{"formula": "CdZnS2", "sg": "R3m", "xc": "DFT (PBE)", "lowest optical phonon frequency at Γ (imaginary shown as negative) [cm^-1]": 55.92}
{"formula": "rhombohedral MgPbSeTe", "sg": "R3m", "case": "with the lattice vectors of PbCdSeTe", "xc": "r2SCAN meta-GGA", "computed band gap [eV]": 0.92}
{"formula": "cubic WZn4O7", "sg": "F-43m", "xc": "DFT-LDA", "Hill-averaged Poisson ratio": 0.401, "longitudinal acoustic velocity (polycrystalline average) [km s⁻¹]": 6.011, "vt (polycrystal) [km s⁻¹]": 2.441, "elastic-constant Debye temperature TD [K]": 353.6}
{"formula": "trigonal AlCaLiF6", "sg": "P-31c", "case": "biaxially strained by +1% in the (0001) plane", "xc": "DFT (PBE)", "unit-cell edge length a [Å]": 5.123, "c-axis lattice parameter [Å]": 9.669, "density [g/cc]": 2.841, "average distance from each atom to its closest neighbor [Å]": 1.912, "minimum first-shell coordination distance d_min of F [Å]": 1.835, "maximum distance from F to its first-shell neighbors [Å]": 2.053, "expt.": "unstrained AlCaLiF6 (P-31c): a = 5.008, c = 9.642 Å (diffraction); unstrained AlCaLiF6 (trigonal, P-31c): density 2.99 g/cm³ (300 K)"}
{"formula": "tetragonal ZnPtLa2", "sg": "P4/mmm", "xc": "SCAN", "remark": "doubtful: it includes the strain energy of another functional's geometry", "ΔEf [eV atom⁻¹]": -0.81}
{"formula": "ε-Ag3Sn", "sg": "Pmmn", "case": "+0.8% uniaxial strain along [001]", "xc": "PET-MAD-S 1.6 (machine-learned potential)", "cell volume per atom [Å3/atom]": 18.9, "expt.": "unstrained Ag3Sn (Pmmn): volume 18.49 Å³/atom (diffraction)"}
{"formula": "tetragonal ordered W0.75Mo0.25O3", "sg": "P4", "xc": "PBE+U", "remark": "doubtful", "orientationally averaged effective hole mass (harmonic average) [m_0]": 8.001}
{"formula": "Hf3ZrSe8", "sg": "Pmm2", "xc": "DFT (PBEsol)", "density [g/cc]": 7.575, "average distance from each atom to its closest neighbor [Å]": 2.650, "unit-cell edge length a [Å]": 4.564, "b-axis length [Å]": 9.119, "c-axis lattice parameter [Å]": 6.628, "mean distance d_avg of the 2 nearest atoms from the Se site [Å]": 2.653}
{"formula": "anatase-type SnO2", "xc": "GW (G0W0 from PBE)", "computed band gap [eV]": 2.69, "expt.": "SnO2 (phase not stated): band gap 3.5 eV (approximate value, undoped n-type)"}
{"formula": "orthorhombic NiCo2Fe", "sg": "Pmm2", "xc": "PET-OMat-S (machine-learned potential)", "lowest optical phonon frequency at Γ (imaginary shown as negative) [cm^-1]": 132.5}
{"formula": "hexagonal MoSSe", "sg": "P63mc", "case": "biaxially strained by +2.25% in the (0001) plane", "xc": "GW (G0W0 from PBE)", "computed Eg (direct) [eV]": 1.813}
{"formula": "orthorhombic Sr2SCl2", "sg": "Ibam", "xc": "DFT (PBE)", "density [g/cc]": 2.722, "average distance from each atom to its closest neighbor [Å]": 2.884, "unit-cell edge length a [Å]": 7.730, "b-axis length [Å]": 10.88, "c-axis lattice parameter [Å]": 8.068, "mean distance d_avg of the 3 nearest atoms from the Cl site [Å]": 2.965}
{"formula": "tetragonal GeBi2Te4", "sg": "I-4m2", "xc": "DFT (PBEsol)", "ΔEf [eV atom⁻¹]": -0.05, "expt.": "GeBi2Te4 (alloy, R-3m): formation enthalpy -114 kJ/mol (quantitative DTA)"}
{"formula": "L12 In3Sc", "xc": "DFT (PBE)", "B0 [GPa]": 58}
{"formula": "cubic TiZrBa2O6", "sg": "Fm-3m", "case": "uniaxial strain ε = +1% along [001]", "xc": "PET-OMAD-S (machine-learned potential)", "strain energy [meV atom⁻¹]": 1.014, "tension-positive uniaxial stress [GPa]": 2.404}
{"formula": "orthorhombic Ti3SrBa2O9", "sg": "Pmm2", "case": "uniaxial strain ε = -1% along [010]", "xc": "r2SCAN meta-GGA", "computed Eg (direct) [eV]": 2.756}
{"formula": "monoclinic Al3YN4", "sg": "Cm", "xc": "DFT (PBEsol)", "cell volume per atom [Å3/atom]": 12.2}
{"formula": "hexagonal ZnCdPF", "sg": "P-6m2", "xc": "PET-MAD-S 1.6 (machine-learned potential)", "G_VRH [GPa]": 29.04, "Hill-averaged Young's modulus [GPa]": 77.07, "c11 [GPa]": 115.1, "c12 [GPa]": 63.95, "c13 [GPa]": 38.63, "c33 [GPa]": 155.5}
{"formula": "monoclinic ordered Hf0.25Ti0.75O2", "sg": "Pm", "case": "biaxially strained by -2% in the (001) plane", "xc": "GFN1-xTB (tight binding)", "remark": "doubtful: it relaxed to a cell whose proportions differ from the given one's by over 8%", "me* [m_0]": 3.01}
{"formula": "Pb4SSeTe2", "sg": "P2/m", "xc": "PET-OMat-S (machine-learned potential)", "G_VRH [GPa]": 21.60, "Hill-averaged Young's modulus [GPa]": 55.51, "Hill-averaged Poisson ratio": 0.285, "longitudinal acoustic velocity (polycrystalline average) [km s⁻¹]": 3.038, "vt (polycrystal) [km s⁻¹]": 1.666, "elastic-constant Debye temperature TD [K]": 174.4}
{"formula": "tetragonal GaInB2N4", "sg": "P-42m", "xc": "SevenNet-l3i5+D3(BJ) (machine-learned potential)", "remark": "without LO-TO splitting", "ω_max(Γ) [cm^-1]": 849}
{"formula": "rhombohedral Rh4SiAs", "sg": "R-3m", "xc": "PET-OMat-S (machine-learned potential)", "ΔEf [eV atom⁻¹]": -0.57}
{"formula": "hexagonal Sn2Ag3Au3", "sg": "P-6m2", "xc": "MACE-MPA-0 (machine-learned potential)", "cell volume per atom [Å3/atom]": 19.6}
{"formula": "stannite-type SnMnCu2S4", "case": "biaxially strained by +1.5% in the (100) plane", "xc": "PET-OMat-S (machine-learned potential)", "strain energy [meV atom⁻¹]": 1.780, "average of the two in-plane principal stresses (tension taken as positive) [GPa]": 0.922}